Calculated properties

DFT-r2SCAN predicts that Sc4O5 (I4/m) has a volume of 11.6 Å³ per atom.

PET-MAD-S 1.6 (machine-learned potential) predicts that ZnAgRhY3Mg3 (P-6) has a volume of 22.5 Å³ per atom.

DFT-HSE06 gives Mo3CP (Cmcm) a volume of 12.5 Å³ per atom.

DFT-PBEsol predicts that ordered Ga0.4Al0.6P (R3m) has a volume of 20.3 Å³ per atom.

PET-OMat-S (machine-learned potential) gives CsC8 (cesium graphite) (P6/mmm) a volume of 14.8 Å³ per atom.

HSE06+D3 predicts that Ge3As2Sb (C2/m) has a volume of 25.4 Å³ per atom.

MS1 gives InLaCa2Se4 (P2/m) a volume of 29.0 Å³ per atom.

DFT-r2SCAN gives CuIrBa (C2/m) a volume of 24.5 Å³ per atom.

r2SCAN+rVV10 gives InAgAuY (F-43m) a volume of 20.6 Å³ per atom.

SevenNet-0 (machine-learned potential) gives CdSr2Ge2OS6 (P-42_1m) a volume of 25.0 Å³ per atom.

DFT-PBEsol predicts that Pt6VTi (P4/mmm) has a volume of 14.6 Å³ per atom.

EAM (force field) predicts that Pd3Ni3Co2 (P2/m) has a volume of 12.7 Å³ per atom.

SCAN+rVV10 predicts that ScIBr (P2_1/m) has a volume of 30.1 Å³ per atom.

PET-MAD-S 1.6 (machine-learned potential) gives SnAlIrCd (Cmc2_1) a volume of 18.8 Å³ per atom.

DFT-r2SCAN predicts that hexagonal La2O2S (P-3m1) has a volume of 19.8 Å³ per atom. Measurements on it find a volume of 19.70 Å³/atom (diffraction).

DFT-PBEsol gives Ir2Y3Mg (P4/mmm) a volume of 21.9 Å³ per atom.